Computed values

With r2SCAN, we obtain for LiY2BCl2 [P-3m1] a ΔEf of -1.4 eV/atom.
With B3LYP-D3(BJ), we obtain for GeMe(tBu)(NMe2)2, 120 °C a transition-state (TS) energy for the reaction on oxide of 0.04 eV and a reaction energy (oxide surface) of -0.69 eV.
With r²SCAN+rVV10, we obtain for the (111) surface plane of lithium phosphide [Fm-3m] a surface energy γ of 0.7 J/m2.
Calculations on PtBe5 [F-43m] with r²SCAN+rVV10 yield a ΔEf of -0.5 eV/atom.
Calculations on the (001) surface plane of BaRu2Ge2 [I4/mmm] (alternative slab cut) with r2SCAN yield a surface energy γ of 1.0 J/m2.
Calculations on the TiN electrode on a bilayer dielectric of 1.8-nm-thick HfO2 and 0.7-nm-thick SiO2 with 3 nitrogen atom(s) in the oxygen plane with VASP (PBE) yield a Vth of -0.00377 V, a base-10 logarithm of the gate leakage current density of -2.58 A/cm² and an effective work function of the gate electrode (Φm,eff) of 4.20 eV.
With r²SCAN+rVV10, we obtain for Al2GeSe4 [P1] a calculated Eg of 2.0 eV.
Calculations on C14 ZrOs2 with PBE yield a mass per unit volume of 15.40 g/cm^3, a decomposition energy ΔEd (compound minus competing phases) of -27 meV atom⁻¹, an atomisation energy per atom of 8.06 eV/atom and a density of states at the Fermi level of 0.85 per eV per atom.
Calculations on GdNiGa4 [Cmcm] with r2SCAN yield a ΔEf of -0.6 eV/atom.
Calculations on MgAl2SiO6 [R3] with HSE06 yield a calculated min. direct gap of 7.80 eV.
Calculations on TmAgPo2 [P-42_1m] with HSE06 (remark: 4f levels left out) yield a calculated Eg of 1.0 eV.
With r2SCAN, we obtain for CsBa2Ag6 [P6/mmm] a mass per unit volume of 6.14 g/cm^3, an atomisation energy per atom of 2.61 eV/atom and a density of states at the Fermi level of 0.24 per eV per atom.
With Quantum ESPRESSO (PBE), we obtain for a layer of wurtzite-phase Al3GaN4 10 micrometres thick containing 2 × 10¹⁵ dopants per cubic centimetre a breakdown voltage (BV) of 3320 V, a log₁₀ of the tunnelling current density Jt at the breakdown voltage of -8.43 A/cm² and an electron vd at breakdown of 1.02 10⁷ cm/s.
Calculations on as-grown Ge:Ga (Ga concentration 10^19.95 cm⁻³, growth at 425 °C) with our DFT code (r²SCAN) (remark: an upper limit) yield a log₁₀ of the concentration of compensating charges in cm⁻³ of 12.
With PET-MAD (on structures that it relaxed, not DFT), we obtain for the (11-21) surface plane of ZrIrSn [P-62m] a N2 dissociation barrier starting from the gas-phase molecule, with energies and relaxed structures from a machine-learned interatomic potential of 0.30 eV and an energy barrier for N2(ads) dissociation from a machine learning force field (MLFF), with structures optimised by the same model of 1.29 eV.
Calculations on HfO2: polar orthorhombic HfO2 with 1 Si added, and 1 Hf and 2 O removed, in charge state +2, structure 99900b with our DFT code (PBEsol) yield an energy relative to the initial configuration of -0.10 eV.
With DD-RSH-CAM with spin-orbit coupling, we obtain for NaAlSe2 [I4/mcm] a calculated DD-RSH-CAM minimum direct gap minus fundamental gap of 0.18 eV.
Calculations on copper(I) iodide [R3m] with r2SCAN yield a volume of 27 Å³ per atom. When CuI (F-43m) is measured, the volume is 29.08 Å³/atom (diffraction).
Calculations on the (0001) surface plane of SrCd2Br6 [R-3] with band alignment (HSE06, as a correction to r²SCAN+rVV10) yield a barrier height min(Φe, Φh) from CdTe at the HSE06 level of 0.31 eV, a HSE06 CBO vs. CdTe at the lowest-energy facet of 0.31 eV and a HSE06 hole injection barrier from CdTe at the lowest-energy surface of 2.32 eV.
Calculations on CaEu2Pt2 [P-3m1] with PBE yield a ΔEf of -0.7 eV/atom.
With PBE, we obtain for the H2N-Si-O-Si-NH2 surface dimer (ε = −2%) a strain plus steric repulsion energy of 0.06 eV per dimer and an ionization energy EI of 3.59 eV.
With the study of a defect (r²SCAN, against HSE06's band edges, with one trapped carrier's self-interaction removed), we obtain for Ba on Cs's site in scheelite-type CsTcO4 [I41/a] an E_f(defect) at EF = (EV + EC)/2 for the most favorable chemical potentials of -1.40 eV.
Calculations on In2ThBr6 [C2/c] with r²SCAN+rVV10 yield a volume of 32 Å³ per atom.
Calculations on Li2SnTeO6 [C2] with r2SCAN yield a volume of 12 Å³ per atom. In experiments on Li2SnTeO6 (Pnn2), the volume is 10.89 Å³/atom (diffraction).
Calculations on alpha-gallium oxyhydroxide with r2SCAN yield a mass per unit volume of 5.20 g/cm^3, a decomposition energy ΔEd (compound minus competing phases) of -13 meV atom⁻¹ and an atomisation energy per atom of 4.44 eV/atom. In the lab, GaO(OH) (Pnma) shows a density of 5.23 g/cm³ (orthorhombic, 298 K).
Calculations on beta-Li3TaO4 [C2/c] with r2SCAN yield a ΔEf of -2.7 eV/atom.
With GW (G₀W₀@r²SCAN), we obtain for Li2WO4 [Fd-3m] a calculated Eg of 7.6 eV. Experimentally, Li2WO4 (R-3) has an optical gap of 4.1 eV (direct allowed Tauc fit, UV-Vis Kubelka-Munk Tauc plot).
With LDA, we obtain for CuGa2PS6 [Cc] a ΔEf of -0.5 eV/atom.
With r²SCAN+rVV10, we obtain for BaGaSiH [P3m1] a mass per unit volume of 4.79 g/cm^3, a decomposition energy ΔEd (compound minus competing phases) of -16 meV atom⁻¹ and an atomisation energy per atom of 3.65 eV/atom.
With r²SCAN+rVV10, we obtain for Sc2Pt2Hg [P4mm] a mass per unit volume of 12.17 g/cm^3, a decomposition energy ΔEd (compound minus competing phases) of 46 meV atom⁻¹, an atomisation energy per atom of 5.28 eV/atom and a density of states at the Fermi level of 0.46 per eV per atom.
With PBEsol, we obtain for Na4BaO3 [P3m1] a ΔEf of -1.5 eV/atom.
With r²SCAN+rVV10, we obtain for ZrVP [Pnma] a mass per unit volume of 6.31 g/cm^3, a decomposition energy ΔEd (compound minus competing phases) of -126 meV atom⁻¹, an atomisation energy per atom of 6.06 eV/atom and a density of states at the Fermi level of 0.44 per eV per atom.